With HSE, we obtain for rhombohedral YInS2 in R-3m (on the lattice of YInSe2) a calculated Eg of 1.69 eV.
Calculations on cubic LiMoOsAl in F-43m (+2.4% biaxial strain in the (001) plane) with PET-OMat-S (machine-learned potential) yield a strain energy of 12.34 meV per atom and a mean in-plane stress σ∥ (positive = tensile) of 5.886 GPa.
With GGA-PBEsol, we obtain for rhombohedral MgS in R3m a relative energy vs. the P42/mnm polymorph of -26.58 meV per atom.
Calculations on hexagonal SrAuAs in P-6m2 with GGA-PBEsol (remark: without LO-TO splitting) yield a highest phonon wavenumber at q = 0 (without LO–TO splitting) of 172 cm-1.
Calculations on tetragonal B7N4P3 in I-4m2 with PET-OMat-S (machine-learned potential) yield a ΔEf of -0.48 eV atom⁻¹.
Calculations on cubic Ag7Cu in Fm-3m with LAK (remark: doubtful: it includes the strain energy of another functional's geometry) yield a ΔEf of 0.11 eV atom⁻¹.
Calculations on rhombohedral ordered Mg0.5Cd0.5Se0.5Te0.5 in R3m (at 2 GPa) with PBEsol on HSE06 bands with spin–orbit coupling yield a μe,∥c (300 K) of 491.5 cm²/(V s), a μh (300 K, directional average) of 97.50 cm²/(V s), a μh in the basal plane at 300 K of 139.8 cm²/(V s) and a μh (∥ c, 300 K) of 12.80 cm²/(V s).
With GGA-PBEsol, we obtain for monoclinic La2Ti2O7 in C2/m a modulus of rigidity (Hill average) of 25.03 GPa, a Hill-averaged Young's modulus of 68.94 GPa, a Hill-averaged Poisson ratio of 0.377, a longitudinal wave velocity of the polycrystalline aggregate of 5.303 km s⁻¹ and an aggregate shear-wave velocity VS of 2.354 km s⁻¹.
With PET-MAD-S 1.6 (machine-learned potential), we obtain for trigonal NaGaPH in P3m1 (remark: without LO-TO splitting) a highest phonon wavenumber at q = 0 (without LO–TO splitting) of 1519 cm-1.
Calculations on orthorhombic ordered In0.5Al0.5SbP1.5As0.5 in Amm2 with GGA-PBEsol (remark: doubtful: the cell and its end members may not have kept one structure) yield an energy of mixing ΔE_mix (reference states: In3AlP3As and Sb3AlP3As, both in space group Amm2) of 191.5 meV per atom.
With GGA-PBEsol, we obtain for orthorhombic Sn in Cmcm an average volume per atom of 37.7 A^3/atom. In the lab, Sn (I41/amd) shows a volume of 27.05 Å³/atom (diffraction).
Calculations on cubic CsLiTeO4 in F-43m with v2-sregTM (remark: doubtful) yield a hole effective mass (harmonic mean over directions) of 2.502 m_0.
With rigid-ion Morse (force field), we obtain for hexagonal BaO in P6_3/mmc (started as wurtzite) a total energy with respect to the NaCl-type structure of 194.0 meV per atom.
Calculations on beta-WO3 in Pbcn (at 6 GPa) with M08-SO yield a calculated Eg^dir of 6.011 eV. Measurements on WO3 (P21/c) at ambient pressure find a smallest direct gap of 3.5 eV (direct optical gap, photoelectrochemical).
With HSE03+SOC, we obtain for tetragonal BaPd2P2 in P4/mmm (on the lattice of CaPd2P2) a density of states N(E) averaged over approximately EF ± 0.2 eV of 0.268 states/eV per atom.
With GGA-PBEsol, we obtain for orthorhombic AgAuCuNbTe4 in P222 an aggregate shear-wave velocity VS of 1.551 km s⁻¹ and a Debye temperature from elastic wave velocities of 168.1 K.
Calculations on orthorhombic Ag2CdSiS2Te2 in Fmm2 with PET-OMAD-S (machine-learned potential) yield a ΔEf of -0.25 eV atom⁻¹.
Calculations on monoclinic ordered Hf0.5Ti0.5GeSi in C2 with r²SCAN yield a density of states N(E) averaged over approximately EF ± 0.2 eV of 0.323 states/eV per atom, a Drude ħω_p (rms average over x, y and z) of 5.452 eV and a direction-averaged ρλ of 12.76 10⁻¹⁶ Ω m².
With LDA, we obtain for CaZn5O6 in P31m (remark: doubtful: it includes the strain energy of another functional's geometry) a ΔEf of -1.99 eV atom⁻¹.
With GGA-PBEsol, we obtain for tetragonal Ti4IrAg in P4/mmm an elastic stiffness constant C33 of 178.8 GPa, an elastic stiffness constant C44 of 95.99 GPa, a Hill-averaged Poisson ratio of 0.293, a longitudinal wave velocity of the polycrystalline aggregate of 5.400 km s⁻¹, an aggregate shear-wave velocity VS of 2.920 km s⁻¹ and a Debye temperature from elastic wave velocities of 385.9 K.
With r²SCAN, we obtain for hexagonal HfSiC2 in P6_3mc (at 2.5 GPa) a lowest q = 0 optical phonon frequency ν_opt (minus sign if imaginary) of 49.21 cm-1.
Calculations on tetragonal Ba2InO3F in P4/nmm (+2% biaxial strain in the (001) plane) with LDA yield a calculated Eg of 2.09 eV. Experiment gives unstrained Ba2InO3F (P4/nmm) a band gap of 4.28 eV (powder, diffuse reflectance).
Calculations on tetragonal BaMgAsBr in P4/nmm (+2% biaxial strain in the (110) plane, other dimensions held) with HSE yield a calculated Eg of 1.82 eV.
Calculations on Cu2CdSnSe3S in Cm with HSE yield a calculated Eg of 0.82 eV.